Compound; Symmetry; Case; Method; Remark; Result; lab value
2H-MoTe₂; P6₃/mmc, No. 194; biaxially strained by +0.75% in the (112̄0) plane; vdW-DF3-opt2; -; calculated minimum vertical band gap 0.984 eV; unstrained MoTe2 (P63/mmc): smallest direct gap = 1.03 eV (room-temperature photoluminescence)
rhombohedral MoCo₃Si₄; R3, No. 146; biaxially strained by +3% in the (101̄0) plane; MACE-MPA-0 (machine-learned potential); -; volume per atom 12.2 Å³ per atom; -
cubic TaNbWMo; F4̄3m, No. 216; -; HISS; -; lowest zone-centre optic mode frequency (negative when imaginary) 185.1 cm-1; -
monoclinic C₄H₇I₂NS₂; Cc, No. 9; uniaxially strained by +0.8% along [010]; HSE; -; calculated minimum vertical band gap 3.251 eV; -
tetragonal AgZnTaO₄; I4̄, No. 82; -; HSE06+BSE; -; "binding energy of the lowest zero-momentum exciton 0.901 eV; lowest dipole-allowed exciton energy 3.236 eV; real part of the complex refractive index at 589 nm with excitonic effects 1.920"; -
monoclinic BiTeS; C2/m, No. 12; biaxially strained by -1% in the (001) plane; PET-OMAD-S (machine-learned potential); -; "strain energy Es 1.060 meV/atom; average in-plane stress (tensile positive) -0.564 GPa"; -
monoclinic AuCd₂InSe₄; Cm, No. 8; -; HSE; -; calculated minimum vertical band gap 0.340 eV; -
orthorhombic CClN; Pmmn, No. 59; with the lattice vectors of CBrN; HLE17; -; electron band mass 1.15 m_0; -
trigonal YLuLa₂O₆; P3̄m1, No. 164; -; SCAN; -; "absorption edge at α = 10 μm⁻¹ 4.768 eV; optical reflectance for 589 nm light 12.80 %; refractive index at a wavelength of 589 nm 2.114; optical extinction coefficient at a wavelength of 589 nm 0.000; refractive index at a wavelength of 193 nm 2.787; optical extinction coefficient at a wavelength of 193 nm 1.002"; -
tetragonal V₅Se₄; I4/m, No. 87; -; HSE; -; volume per atom 15.4 Å³ per atom; -
tetragonal Pb₂IrO₄; P4/mmm, No. 123; -; GGA-PBEsol; -; formation enthalpy -0.78 eV atom⁻¹; -
monoclinic C₆H₉GaF₃NO; P2₁/c, No. 14; -; optPBE-vdW; -; volume per atom 10.0 Å³ per atom; -
trigonal LaOsSbO₆; P312, No. 149; -; vdW-DF-cx; -; maximum site-projected spin moment 1.394 Bohr magnetons; -
trigonal MgInCoCl₆; P312, No. 149; -; GGA-PBEsol; -; electron band mass 1.67 m_0; -
rhombohedral SrIn₂SnO₆; R3̄, No. 148; biaxially strained by +1% in the (0001) plane; GGA-PBEsol; -; volume per atom 15.8 Å³ per atom; -
orthorhombic AgNa₂AsS₄; Pmn2₁, No. 31; -; PET-OMat-S (machine-learned potential); -; formation enthalpy -0.52 eV atom⁻¹; -
tetragonal SrCu₂O₂; I4₁/amd, No. 141; uniaxially strained by +0.75% along [110]; DFT-LDA; -; reciprocal of the direction-averaged inverse hole effective mass 0.749 m_0; -
Ta2SnO6; C2/c; -; HSE; -; calculated Eg 3.12 eV; -
orthorhombic BaCaHgP₂; Cmc2₁, No. 36; -; GGA-PBEsol; -; volume per atom 25.5 Å³ per atom; -
tetragonal YCdAsO; P4/nmm, No. 129; with the lattice vectors of YZnAsO; r²SCAN; doubtful; reciprocal of the direction-averaged inverse hole effective mass 0.341 m_0; -
monoclinic Mg₂CdAuZn₄; Pm, No. 6; -; GGA-PBEsol; doubtful: it relaxed to a cell whose proportions differ from the given one's by over 8%; calculated Eg 0.00 eV; -
BeMgO2; I-42d; -; PET-OMat-S (machine-learned potential); -; volume per atom 9.3 Å³ per atom; -
HBr phase III; Cmc2₁, No. 36; biaxially strained by +1.2% in the (001) plane; HSE06@PBE; -; calculated minimum vertical band gap 5.908 eV; -
Cu7Pb; I4/mmm; -; GGA-PBEsol; -; "near-Fermi-level density of states (DOS, window half-width ≈ 0.2 eV) 0.314 states/eV per atom; Voigt–Reuss–Hill shear modulus 31.20 GPa; isotropic Young's modulus in the Voigt–Reuss–Hill (VRH) scheme 86.78 GPa; C11 175.4 GPa; C12 99.45 GPa; C13 124.8 GPa"; -